According to HSE06@PBE, GaBP2 (P3m1) (remark: doubtful) has a calculated widest band gap in the vicinity of the Fermi level of 1.111 eV and a calculated energy gap between occupied and unoccupied states of 1.111 eV.
In the lab, undoped Cd2CaP2 (P-3m1) shows a band gap of 1.58 eV (powder, photoluminescence). According to LDA, a S_P center in Cd₂CaP₂ (P3̄m1, no. 164) (1 in 12) has a calculated widest band gap in the vicinity of the Fermi level of 0.538 eV and a calculated energy gap between occupied and unoccupied states of 0.000 eV.
According to LDA, a neutral As_Al center (next to 4 P) in Al₂In₂P₃As (Amm2, no. 38) (32-atom cell) has a calculated widest band gap in the vicinity of the Fermi level of 0.447 eV and a calculated energy gap between occupied and unoccupied states of 0.447 eV.
According to HSE06, a neutral V_Ag center (next to 6 Br) in Ag₃IBr₂ (P3̄m1, no. 164) (24-atom cell) has a calculated widest band gap in the vicinity of the Fermi level of 1.933 eV, a calculated energy gap between occupied and unoccupied states of 0.000 eV and a max. atomic spin moment ms of 0.144 μB.
According to HSE06, a neutral N vacancy in Al2NP (R3m) (28-atom cell) (remark: doubtful: the moment doesn't fit the electron count, so bands are partly filled on this k-mesh) has a calculated widest band gap in the vicinity of the Fermi level of 0.367 eV, a calculated energy gap between occupied and unoccupied states of 0.000 eV, a cell spin magnetic moment of 1.996 μB and a max. atomic spin moment ms of 0.087 μB.
When AlAs (F-43m) is measured, the band gap is 2.16 eV (approximate). At the mBJ level, zinc-blende AlAs (F-43m) shows a calculated widest band gap in the vicinity of the Fermi level of 2.181 eV and a calculated energy gap between occupied and unoccupied states of 2.181 eV.
At the PBE+D3(BJ) level, PtSn₂S₂Se₄ (Cm, no. 8) shows a calculated widest band gap in the vicinity of the Fermi level of 0.273 eV and a calculated energy gap between occupied and unoccupied states of 0.273 eV.
Measurements on MgZnO2 (alloy, P63mc) find a band gap of 4.5 eV (film). According to PBEsol, MgZnO2 (P3m1) has a calculated widest band gap in the vicinity of the Fermi level of 1.539 eV and a calculated energy gap between occupied and unoccupied states of 1.539 eV.
According to r2SCAN, ThBaBr₆ (Pmma, no. 51) has a calculated widest band gap in the vicinity of the Fermi level of 2.966 eV and a calculated energy gap between occupied and unoccupied states of 2.966 eV.
As measured, WS2 (P63/mmc) has a band gap of 1.4 eV (indirect, bulk). At the PBE0 level, WS2 (P63/mmc) shows a calculated widest band gap in the vicinity of the Fermi level of 2.233 eV and a calculated energy gap between occupied and unoccupied states of 2.233 eV.
Experimentally, unstrained GeS0.5Se0.5 (alloy, Pnma) has a band gap of 1.28 eV (optical absorption). At the rev-vdW-DF2 level, ordered GeS₀.₅Se₀.₅ (Pmn2₁, no. 31) (under +2.4% of biaxial strain in the (010) plane (on the ordered crystal's own axes)) shows a calculated widest band gap in the vicinity of the Fermi level of 1.105 eV and a calculated energy gap between occupied and unoccupied states of 1.105 eV.
At the PBE level, Al₃Ga₄As₇ (Cm, no. 8) shows a calculated widest band gap in the vicinity of the Fermi level of 0.798 eV and a calculated energy gap between occupied and unoccupied states of 0.798 eV.
At the HSE06 level, Se substituting for As (site 2 of 2) in Al3NPAs (P3m1) (1 in 8) shows a calculated widest band gap in the vicinity of the Fermi level of 0.502 eV and a calculated energy gap between occupied and unoccupied states of 0.000 eV.
According to PBEsol0, a neutral Teᵢ center in BiSb₃Se₂Te₄ (Cm, no. 8) (30-atom cell) has a calculated widest band gap in the vicinity of the Fermi level of 1.033 eV and a calculated energy gap between occupied and unoccupied states of 1.033 eV.
According to r2SCAN+D3(BJ), Zn₄Li₄As₃P (P4̄3m, no. 215) has a calculated widest band gap in the vicinity of the Fermi level of 1.258 eV and a calculated energy gap between occupied and unoccupied states of 1.258 eV.
According to HSEsol, a C_Ge center (site 2 of 3) in ordered Sn₀.₂Si₀.₃Ge₀.₅ (C2, no. 5) (10% C) has a calculated widest band gap in the vicinity of the Fermi level of 0.662 eV and a calculated energy gap between occupied and unoccupied states of 0.662 eV.
According to r2SCANh, WMoO4 (P-6m2) has a calculated widest band gap in the vicinity of the Fermi level of 1.027 eV and a calculated energy gap between occupied and unoccupied states of 1.027 eV.
At the HSE06 level, a neutral Ga_In center in AlGaIn₂O₆ (P6̄m2, no. 187) (30-atom cell) shows a calculated widest band gap in the vicinity of the Fermi level of 3.402 eV and a calculated energy gap between occupied and unoccupied states of 3.402 eV.
According to PBEsol, a neutral Hᵢ center in NaOH (Pbcm, no. 57) (24-atom cell) has a calculated widest band gap in the vicinity of the Fermi level of 3.120 eV and a calculated energy gap between occupied and unoccupied states of 0.000 eV.
At the LDA level, ordered Sc₀.₇₅In₀.₂₅N (C2/m, no. 12) shows a calculated widest band gap in the vicinity of the Fermi level of 0.590 eV and a calculated energy gap between occupied and unoccupied states of 0.590 eV.
At the PBE level, a neutral V_Se center (site 3 of 3) in a sheet of Pt₂SnS₃Se₃ (27-atom cell) shows a calculated widest band gap in the vicinity of the Fermi level of 0.409 eV and a calculated energy gap between occupied and unoccupied states of 0.409 eV.
According to PBE0@PBE, a neutral Ga_B center in AlGa₃B₂P₆ (Cm, no. 8) (36-atom cell) has a calculated widest band gap in the vicinity of the Fermi level of 2.265 eV and a calculated energy gap between occupied and unoccupied states of 2.265 eV.
According to HSE06@PBE, a Si_Ge center (site 1 of 2) in ZrHfGe₂O₈ (I4̄, no. 82) (1 in 4) has a calculated widest band gap in the vicinity of the Fermi level of 5.941 eV and a calculated energy gap between occupied and unoccupied states of 5.941 eV.
In experiments on AlGaO3 (alloy, R-3c), the band gap is 6.45 eV (film, XPS energy-loss onset). At the r2SCAN level, a neutral Al-on-Ga antisite in AlGaO3 (R3c) (40-atom cell) shows a calculated widest band gap in the vicinity of the Fermi level of 4.934 eV and a calculated energy gap between occupied and unoccupied states of 4.934 eV.
At the HSE06+D3(BJ) level, Al₄P₂AsSb (Pm, no. 6) shows a calculated widest band gap in the vicinity of the Fermi level of 1.324 eV and a calculated energy gap between occupied and unoccupied states of 1.324 eV.
According to HSE06, a neutral Se vacancy (next to 2 Bi and 4 Sb) in Bi2Sb2Se3Te3 (P1) (30-atom cell) has a calculated widest band gap in the vicinity of the Fermi level of 0.680 eV and a calculated energy gap between occupied and unoccupied states of 0.680 eV.
As measured, undoped ZrO2 (phase not stated) has a band gap of 5.8 eV. According to LDA, Y substituting for Zr in ZrO2 (Ccce) (under +2% of biaxial strain in the (110) plane, 1 in 8) has a calculated widest band gap in the vicinity of the Fermi level of 4.114 eV and a calculated energy gap between occupied and unoccupied states of 0.000 eV.
As measured, GaTe0.5Se0.5 (alloy, monoclinic, C2/m) has a band gap of 1.8 eV (nanostructure, photoluminescence). At the LDA level, a neutral Se interstitial in Ga2TeSe (P-6m2) (32-atom cell) shows a calculated widest band gap in the vicinity of the Fermi level of 0.282 eV and a calculated energy gap between occupied and unoccupied states of 0.282 eV.
According to LDA, a neutral V_S center (site 2 of 5) in Sn₂HfS₅Se (P3m1, no. 156) (36-atom cell) has a calculated widest band gap in the vicinity of the Fermi level of 0.547 eV and a calculated energy gap between occupied and unoccupied states of 0.547 eV.
At the HSE06 level, a neutral V_Mg center (site 3 of 3) in ZnMg₆O₇ (C2/m, no. 12) (42-atom cell) shows a calculated widest band gap in the vicinity of the Fermi level of 4.529 eV, a calculated energy gap between occupied and unoccupied states of 0.791 eV, a cell spin magnetic moment of 2 μB and a max. atomic spin moment ms of 0.395 μB.
When InSe (R3m) is measured, the band gap is 1.26 eV (γ, single crystal, 300 K, direct). At the PBE+D3 level, γ-InSe (R3m, no. 160) shows a calculated widest band gap in the vicinity of the Fermi level of 0.406 eV and a calculated energy gap between occupied and unoccupied states of 0.406 eV.
At the B3LYP+D3(BJ)-ATM level, ZnSiO3 (C2/m) shows a calculated widest band gap in the vicinity of the Fermi level of 4.862 eV and a calculated energy gap between occupied and unoccupied states of 4.862 eV.